First-principles data

Al₃As₂BN₂ (#8) / HSE06 hybrid DFT / theoretical lowest direct band-gap energy E_dir: 0.655 eV
MgO₂Zn (#123), at 10 gigapascals / LMBJ / theoretical lowest direct band-gap energy E_dir: 5.887 eV; vs experiment: MgO2Zn (alloy, P63mc): band gap 4.5 eV (film)
AlGa₂In₂N₅ (#166) / LMBJ / theoretical lowest direct band-gap energy E_dir: 2.497 eV
HfSnPtSe6 (Cm), on the lattice of TiSnPtSe6 / evGW@r2SCAN / theoretical lowest direct band-gap energy E_dir: 1.813 eV
BaO₉Si₄ (#5), cell parameters taken from PbSi₄O₉ / vdW-DF2 / theoretical lowest direct band-gap energy E_dir: 4.326 eV
SiO2 (Ibam), -1.2% biaxial strain in the (010) plane / HSE06 hybrid DFT / theoretical lowest direct band-gap energy E_dir: 7.818 eV; vs experiment: unstrained SiO2 (P42/mnm): optical gap 8.75 eV (single crystal, 290 K, optical absorption threshold)
SrAl2O4 (Fd-3m) / HSE06 hybrid DFT / theoretical lowest direct band-gap energy E_dir: 5.439 eV / directional harmonic mean hole mass ⟨1/mh*⟩⁻¹: 1.911 m_e; vs experiment: SrAl2O4 (P21): optical gap 6.5 eV (onset of fundamental absorption in VUV spectra)
HfO₆TaY (#102) / HSE06 hybrid DFT / theoretical lowest direct band-gap energy E_dir: 5.168 eV
GeLi₂Se₃ (#44) / M11 / theoretical lowest direct band-gap energy E_dir: 6.428 eV
BGaInSb₃ (#8) / HSE06 hybrid DFT (remark: doubtful) / theoretical lowest direct band-gap energy E_dir: 0.378 eV
BiCa₂OSbSr₂ (#107), +1% strain applied along the [001] axis / DD-r2SCANH / theoretical lowest direct band-gap energy E_dir: 1.880 eV
O₄Sn₃Zn (#25) / r2SCAN0+SOC / theoretical lowest direct band-gap energy E_dir: 3.115 eV
BaO₄Se (#141) / GW (G0W0 from HSE06) / theoretical lowest direct band-gap energy E_dir: 7.547 eV
Lu₂O₂S (#164), cell parameters taken from Sc₂O₂S / DD-RSH-CAM / theoretical lowest direct band-gap energy E_dir: 5.182 eV; vs experiment: unstrained Lu2O2S (P-3m1): band gap 4.48 eV (powder, diffuse reflectance)
alpha-AgGaO2 (R-3m), -3% uniaxial strain along [0001] / B3LYP / theoretical lowest direct band-gap energy E_dir: 4.170 eV; vs experiment: unstrained AgGaO2 (Pna21): band gap 2.19 eV (powder)
AuHfIn (#216) / GW (G0W0 from r2SCAN) / theoretical lowest direct band-gap energy E_dir: 1.296 eV
Cd₃SeTe₅Zn₃ (#156), at 1.5 gigapascals / HSE06 hybrid DFT / theoretical lowest direct band-gap energy E_dir: 1.200 eV
AlN₂Sc (#160), under biaxial strain of -3% in the (11-20) plane, other dimensions fixed / HSE06 hybrid DFT / theoretical lowest direct band-gap energy E_dir: 4.380 eV
Al₄AsSb₃ (#38) / PBEsol0 / theoretical lowest direct band-gap energy E_dir: 1.766 eV
O₄SiTi (#119), cell parameters taken from TiGeO₄ / HSE06 hybrid DFT / theoretical lowest direct band-gap energy E_dir: 3.828 eV
Pb₂S₂SeSn₂Te (#6), +2.4% axial strain along [100] at fixed cross-section / DFT-LDA / theoretical lowest direct band-gap energy E_dir: 0.786 eV
zinc-blende CdS (F-43m), +2.4% uniaxial strain along [111], other dimensions held / DFT (PBEsol) / theoretical lowest direct band-gap energy E_dir: 0.927 eV; vs experiment: unstrained CdS (cubic, F-43m): band gap 2.41 eV
AlInP₂ (#115) / DD-RSH-CAM / theoretical lowest direct band-gap energy E_dir: 2.409 eV; vs experiment: Al0.5In0.5P (alloy, F-43m): smallest direct gap 2.61 eV (film, 6e+17 carriers per cm³, p-type cladding layer in laser structure, photoreflectance)
ScGaAl2N4 (P3m1) / DFT-LDA / theoretical lowest direct band-gap energy E_dir: 3.039 eV
Se₂Zr (#160) / HSE06+D3(BJ) / theoretical lowest direct band-gap energy E_dir: 1.577 eV; vs experiment: Se2Zr (P-3m1): smallest direct gap 1.61 eV
At₂H₄Li₅Na (#21) / WC / theoretical lowest direct band-gap energy E_dir: 3.065 eV
LaPtSbO6 (P312), -0.8% biaxial strain in the (0001) plane / r2SCAN meta-GGA / theoretical lowest direct band-gap energy E_dir: 2.971 eV
rock salt CdO, (001) in-plane biaxial strain of +2.4% / HSE06 hybrid DFT (remark: doubtful) / theoretical lowest direct band-gap energy E_dir: 2.083 eV; vs experiment: unstrained CdO (Fm-3m): smallest direct gap 2.3 eV (approximate)
CdGeRb₂Se₄ (#121) / MGGAC / theoretical lowest direct band-gap energy E_dir: 2.986 eV
Al₃In₄P₆Sb (#8) / GW (G0W0 from PBEsol) / theoretical lowest direct band-gap energy E_dir: 1.691 eV
Cs3RbAuI2Cl (Pm) / DD-r2SCANH / theoretical lowest direct band-gap energy E_dir: 5.442 eV
CdPb₃S₃Se (#160) / HSE06 hybrid DFT / theoretical lowest direct band-gap energy E_dir: 1.924 eV / directional harmonic mean hole mass ⟨1/mh*⟩⁻¹: 0.704 m_e